Calculated properties

Formula, Space group, System, Method, Computed electronic band gap [eV], experiment
Ga4AlAs5, R3m, lattice parameters set to Ga4AlP5 values, HSE06, 1.83, "Al0.2Ga0.8As (alloy, F-43m): band gap 1.7 eV (film, host layers of quantum well solar cell)"
AlNbO4, P2/c, ε_biax = -2% in the (100) plane, r2SCAN+rVV10, 3.71, -
MgCN2, R-3m, "uniaxial [11-20] strain of -2.4%, laterally clamped", HSE06, 5.00, -
K2NiF4-type Ca2SiO4, I4/mmm, "uniaxial [110] strain of +2.4%, laterally clamped", r2SCAN, 4.94, -
CsRbNa2Ti2O6, Amm2, "uniaxial [100] strain of +3.6%, laterally clamped", PBEsol, 3.51, -
SrHfV2O8, P-3m1, -, HSE06, 4.79, -
Mg2HgI4, R-3m, -, DD-r2SCANH, 4.34, -
InAlP2, Pmm2, -, optB88-vdW, 1.53, "Al0.5In0.5P (alloy, F-43m): smallest direct gap 2.69 eV (film, 5 K)"
BaAl2SiSe6, P1, -, GW (G0W0@HSE06), 3.98, -
BiNbO4, C2/c, -, HSE06, 3.76, "BiNbO4 (Pnna): band gap 3.08 eV (powder, diffuse reflectance)"
MgCaO2, Pmmn, -, r2SCANh, 5.90, -
C6N6O3, P63/m, -, DD-r2SCANH, 5.17, -
ZrIrCu, Cmcm, under an applied pressure of 10 GPa, r2SCAN+D3(BJ)-ATM+SOC, 0.00, -
2H-SiC, P63mc, -, SOGGA11-X, 5.06, "band gap 3.33 eV (2H, indirect)"
BeZn3Se4, Pm, -, r2SCAN0, 3.95, -
AuInSe2, P1, -, HSE06, 2.15, -